| Crystal | Space group | System | lab value | Theory | Remark | Result |
|---|---|---|---|---|---|---|
| stannite-type SnCdCu₂Se₄ | - | - | volume 24.26 Å³/atom (diffraction) | GGA-PBEsol | - | V/N 24 Å³ per atom |
| β-Sn3N4 | P63/m | - | - | GGA-PBE | - | relative total energy (Fd3̄m phase taken as zero) 100.5 meV per atom |
| Zn₂SbBr | R3̄m | - | - | PET-OMat-S (machine-learned potential) | - | formation energy -0.2 eV atom⁻¹ |
| Ag5InBiO6 | P312 | - | - | GGA-PBEsol | - | V/N 15 Å³ per atom |
| HInO₂ | Pmn2₁ | - | optical gap 3.7 eV (at an unstated temperature, by diffuse reflectance, on a powder) | GW (G0W0 from PBEsol) | - | calculated Eg 3.4 eV |
| AlIn₃N₂As₂ | R3m | - | - | GGA-PBE | - | theoretical density 5.458 g/cc; mean distance to the closest neighbouring atom 2.289 Å; lattice parameter a 3.865 Å; unit-cell edge length c 38.76 Å; ⟨dNN⟩ (N site, 4-fold coordination) 2.279 Å |
| NaLiAu2Se2 | P4mm | - | - | WC | - | V/N 20 Å³ per atom |
| Cd2Zn2S3Se | R3m | - | - | r²SCAN | - | hole conductivity effective mass (directional harmonic mean) 0.435 m0 |
| MnFe2Pt4Ni5 | Pmm2 | -2% biaxial strain in the (100) plane | - | LDA | - | V/N 12 Å³ per atom |
| BiGaNi₆ | Pmm2 | - | - | PET-OMat-S (machine-learned potential) | - | bulk elastic modulus 157 GPa |
| AlCo₂La₂As | P4mm | - | - | PET-OMat-S (machine-learned potential) | - | elastic stiffness constant C44 13.36 GPa |
| ZnMg₃O₄ | P3m1 | under biaxial strain of +1.5% in the (112̄0) plane | - | PBE0 | - | calculated Eg 4.5 eV |
| Y3Si6N11 | P4bm | -1.5% biaxial strain in the (001) plane | - | r²SCAN | - | lattice parameter a 9.749 Å; unit-cell edge length c 4.873 Å; theoretical density 4.225 g/cc; mean distance to the closest neighbouring atom 1.802 Å; shortest Si–neighbor distance in the first coordination shell 1.660 Å; longest Si–X distance (X = first-shell neighbor) 1.745 Å |
| GeSc2Se2Te2 | Imm2 | - | - | PET-OMat-S (machine-learned potential) | without LO-TO splitting | ω_max(Γ) 238 cm^-1 |
| InScN₂ | R3̄m | - | - | PET-MAD-S 1.6+D3(BJ) (machine-learned potential) | - | bulk elastic modulus 201 GPa |
| GeSi5 | P3m1 | at 1 GPa | - | GGA-PBEsol | - | lattice parameter a 3.861 Å; unit-cell edge length c 9.447 Å; theoretical density 2.900 g/cc; mean distance to the closest neighbouring atom 2.353 Å; shortest Ge–neighbor distance in the first coordination shell 2.377 Å; longest Ge–X distance (X = first-shell neighbor) 2.398 Å |